Simulation summary

Crystal & Symmetry & System & Functional & V/N [Å^3/atom] & expt. \\
\hline
Pd₃Ag & No. 25 & - & MS-PBEl & 15.3 & - \\
PbBe₇S₅Se₃ & No. 156 & - & r2SCAN+SOC & 17.2 & - \\
zinc orthotitanate (Zn₂TiO₄) & No. 164 & - & DFT-HSE06 & 11.5 & Zn2TiO4 (P4322): volume = 10.81 Å³/atom (diffraction) \\
ordered Hg₀.₅Cd₀.₅Te & No. 26 & - & PET-OMat-S (machine-learned potential) & 36.7 & - \\
BaGeAs₂O₈ & No. 12 & under biaxial strain of +0.5% in the (001) plane & SevenNet-l3i5+D3(BJ) (machine-learned potential) & 14.3 & - \\
InSnSb & P3m1 & -0.75% uniaxial strain along [0001] & LAK & 33.6 & - \\
HgZn₅S₃Te₃ & No. 156 & - & PET-OMAD-S (machine-learned potential) & 24.4 & - \\
LuHfTaO₆ & No. 102 & - & DFT-r2SCAN & 12.7 & - \\
LaNiCuZn & No. 160 & - & DFT (LDA) & 17.5 & - \\
Sr3Al2As3P & C2 & - & DFT-HSE06 & 26.4 & - \\
HgGa₄Sb₄Te & No. 160 & -2% strain applied along the [112̄0] axis & DFT-r2SCAN & 29.7 & - \\
BaMgO₂ & No. 123 & - & rigid-ion Morse (force field) & 16.5 & - \\
Sc3AsS2 & C2/m & - & PET-MAD-S 1.6 (machine-learned potential) & 18.6 & - \\
beta-krypton difluoride & - & at a pressure of 2 GPa & BEEF-vdW & 20.0 & - \\
MgZrN₂ & No. 141 & under biaxial strain of -1% in the (001) plane & AM05 & 11.1 & - \\
TiWS₂Te₂ & No. 187 & -2% strain applied along the [112̄0] axis & r2SCAN+rVV10 & 22.1 & - \\
ScAg₂Zn & No. 225 & - & HISS & 17.8 & - \\
SrInSnH & No. 156 & - & DFT-PBEsol & 23.5 & - \\
ordered Sn₁.₅Si₁.₅Pb & No. 156 & - & DFT-PBEsol & 30.1 & - \\
PtNiTe4 & P2/m & - & r2SCAN+D3(BJ) & 23.7 & - \\
ordered GaP₀.₅Sb₀.₅ & No. 8 & - & PBEsol+D3(BJ) & 23.6 & - \\
CdZn3Se2Te2 & R3m & - & r2SCAN+D3(BJ) & 26.6 & - \\
Fe₃Sn₂Pb & No. 187 & - & r2SCAN+rVV10 & 18.9 & - \\
W₃Zn₂CdIn₆ & No. 69 & - & DFT-PBEsol & 18.1 & - \\
NbRh₂Hg & No. 139 & - & DFT-PBEsol & 15.6 & - \\
PdSiS₄ & No. 12 & - & optB86b-vdW & 18.5 & - \\
ordered Ba₀.₅Sr₁.₅MgP₂ & No. 8 & - & DFT-r2SCAN & 27.9 & - \\
ordered Mg₀.₂₅Cd₀.₂₅Zn₀.₅Te & No. 160 & - & DFT-r2SCAN & 31.5 & - \\
ordered W₀.₅Mo₀.₅Pt & No. 25 & - & DFT-r2SCAN & 15.2 & - \\
Zr₂MgAl & No. 47 & - & DFT-r2SCAN & 20.5 & - \\
MgTi₅ & No. 187 & at a pressure of 15 GPa & optB88-vdW & 15.7 & - \\
TiCoPtGa & No. 119 & - & DFT (LDA) & 13.0 & - \\